Calculated properties

| Formula | Space group | System | Theory | Remark | Result | observed |
|---|---|---|---|---|---|---|
| Cd3Mg2S4Te | R3m, rhombohedral | - | DFT-HSE06 | - | theoretical smallest direct gap 1.425 eV; hole mass (harmonic mean over directions) 0.469 m_e | - |
| Cu3VS3Se | R3m, rhombohedral | - | PBEsol+SOC | - | theoretical smallest direct gap 1.301 eV | - |
| SnGeSi6 | Pmm2 | +1.5% shear strain between [010] and [001] | DFT-PBEsol | doubtful: the gap is so narrow that the bands may be crossed or inverted | theoretical smallest direct gap 0.246 eV | - |
| Hf3PtSe6Te2 | P2/m, monoclinic | - | MN12-SX | - | theoretical smallest direct gap 0.451 eV | - |
| wurtzite GaP | P63mc | +1.2% biaxial strain in the (10-10) plane | SCAN0 | - | theoretical smallest direct gap 3.027 eV | GaP (P63mc): band gap = 2.19 eV (nanostructure, film, 10 K, photoluminescence excitation) |
| 4H-SiC | P63mc | -1.5% biaxial strain in the (11-20) plane, other dimensions held | DD-r2SCANH | - | theoretical smallest direct gap 4.705 eV | unstrained SiC (cubic, F-43m): smallest direct gap = 6.0 eV (300 K) |
| Bi4O4TeS | Cmmm, orthorhombic | - | DFT (LDA) | - | theoretical smallest direct gap 1.181 eV | - |
| scandium sulfide Sc2S3 | R-3c, rhombohedral | - | vdW-DF | - | theoretical smallest direct gap 1.781 eV | Sc2S3 (Fddd): band gap = 2.8 eV |